First-principles data

[r2SCAN] ZnAlCrS4 (P4122, tetragonal): bulk modulus = 95 GPa
[r2SCAN] Ba3Ta4O12 (I4/mmm, tetragonal): bulk modulus = 205 GPa
[r2SCAN] Ca3Co4Si4 (I-43m, cubic): bulk modulus = 113 GPa
[r2SCAN] KV3O8 (potassium trivanadate) (P21/m, monoclinic): bulk modulus = 29 GPa
[r2SCAN] Cs2ZnGeS4 (C2, monoclinic): bulk modulus = 16 GPa
[r2SCAN] Ra3Hf8N12 (P-3m1, trigonal): bulk modulus = 154 GPa
[r2SCAN+U+rVV10] Ni4Re2O11 (P321, trigonal): bulk modulus = 47 GPa
[r2SCAN+rVV10] LiGeO2F (Pnma): bulk modulus = 161 GPa
[r2SCAN] NbO2 (niobium dioxide) (I41/amd, tetragonal): bulk modulus = 201 GPa [experimental value: NbO2 (distorted rutile (alpha), I41/a): bulk modulus = 230 GPa (powder, equation of state from x-ray diffraction)]
[r2SCAN] Ca3Ag4ZnAs4S12 (R3, rhombohedral): bulk modulus = 25 GPa
[r2SCAN] CsMg4P3 (P4/mmm, tetragonal): bulk modulus = 33 GPa
[r2SCAN] TlSi24As8 (P-3m1, trigonal): bulk modulus = 34 GPa
[r2SCAN+rVV10] K4CaI6 (R-3c, rhombohedral): bulk modulus = 14 GPa
[r2SCAN] Ba3Si2Po6 (R-3c, rhombohedral): bulk modulus = 19 GPa
[r2SCAN] monoclinic NbO(PO4) (P21/c): bulk modulus = 56 GPa
[r2SCAN] Cu3WAsSe3 (R3m): bulk modulus = 42 GPa